Task: estimate the optB88-vdW result for a neutral Zr-on-Ta antisite defect (site 1 of 3) in intermetallic ZrTa₅Mo₆ (C2/m, No. 12) (24 atoms per supercell).
Answer: density of states within about 0.4 eV of the Fermi level 0.966 states/eV per atom

Task: estimate the PBEsol result for Al substituting for Co (6-fold site) in Ti4Co7Ge6 (Im-3m) (1 in 14).
Answer: density of states within about 0.4 eV of the Fermi level 0.826 states/eV per atom

Task: estimate the HSE06 result for D019 Fe₃Ge (remark: doubtful: the cells may differ in a second way, such as a distortion that only some of them made, so their differences needn't come from the stated change).
Answer: density of states within about 0.4 eV of the Fermi level 0.335 states/eV per atom, spin polarisation near the Fermi level -35.77 % and largest spin moment on one atom 3.104 μB
Experimentally, it has an ordered moment of 2 μB (hexagonal kagome, Mn3Sn type, for Fe).

Task: estimate the r2SCAN result for Mo₂Ta₂SSe₆I (Cm, No. 8) (two widely spaced dopants) (remark: doubtful: the average over energy may be far from the value at the Fermi level itself, and can even change the other way).
Answer: density of states within about 0.4 eV of the Fermi level 0.347 states/eV per atom

Q: What does PBEsol give for La₆As₂P₃S (C2/m, No. 12)?
A: The density of states within about 0.4 eV of the Fermi level is 0.229 states/eV per atom.

Q: What does r2SCAN give for Ni-site Co (site 2 of 2) in intermetallic Pd₅Ni₃ (P4/mmm, No. 123) (doped with 16.7% cobalt)?
A: The density of states within about 0.4 eV of the Fermi level is 1.012 states/eV per atom, the spin polarisation near the Fermi level is -69.96 %, the net spin moment of the cell is 9.996 μB and the largest spin moment on one atom is 2.281 μB.

Q: What does HSEsol give for NbCo2 (Fd-3m)?
A: The density of states within about 0.4 eV of the Fermi level is 0.883 states/eV per atom.

Q: What does r2SCAN+SOC give for a neutral Ir-on-Ga antisite defect (site 1 of 2) in ordered IrGa₀.₇₅Al₀.₂₅ (P4/mmm, No. 123) (32 atoms per supercell)?
A: The density of states within about 0.4 eV of the Fermi level is 0.308 states/eV per atom.

Q: What does PBEsol give for intermetallic Sc₆FeRu₈Sn₃ (Cm, No. 8) (intermediate defect pair)?
A: The density of states within about 0.4 eV of the Fermi level is 0.783 states/eV per atom, the spin polarisation near the Fermi level is -21.98 %, the net spin moment of the cell is 3.848 μB and the largest spin moment on one atom is 1.901 μB.

Task: estimate the OFR2 result for a neutral Sc vacancy (next to 3 S) in Sc8PTe3S3 (R-3m) (30-atom cell).
Answer: density of states within about 0.4 eV of the Fermi level 0.536 states/eV per atom

Task: estimate the PBEsol result for Ga substituting for Cu (site 1 of 2) in Cu3AsS4 (I-42m) (1 in 12).
Answer: density of states within about 0.4 eV of the Fermi level 0.331 states/eV per atom

Task: estimate the HSEsol result for antiperovskite Ca₃GeN.
Answer: density of states within about 0.4 eV of the Fermi level 0.545 states/eV per atom

Task: estimate the r2SCAN+rVV10 result for O-site B in Fe₃AuO (iron gold oxide) (Cmcm, No. 63) (1/6 substitution).
Answer: density of states within about 0.4 eV of the Fermi level 0.491 states/eV per atom, spin polarisation near the Fermi level -52.83 %, net spin moment of the cell 55.96 μB and largest spin moment on one atom 3.260 μB

Task: estimate the HSE06 result for Al-site Ga in intermetallic LaZn₂Al₂ (I4/mmm, No. 139) (1/10 substitution).
Answer: density of states within about 0.4 eV of the Fermi level 0.247 states/eV per atom

Q: What does WC give for Rh-site Pt (11-fold site) in Rh₆SrSb₃As (P6̄m2, No. 187) (1/18 substitution)?
A: The density of states within about 0.4 eV of the Fermi level is 0.482 states/eV per atom.

Task: estimate the HSE06 result for Ga-site Si in intermetallic Ba₂Mg₂Ga (P1̄, No. 2) (1/6 substitution).
Answer: density of states within about 0.4 eV of the Fermi level 0.511 states/eV per atom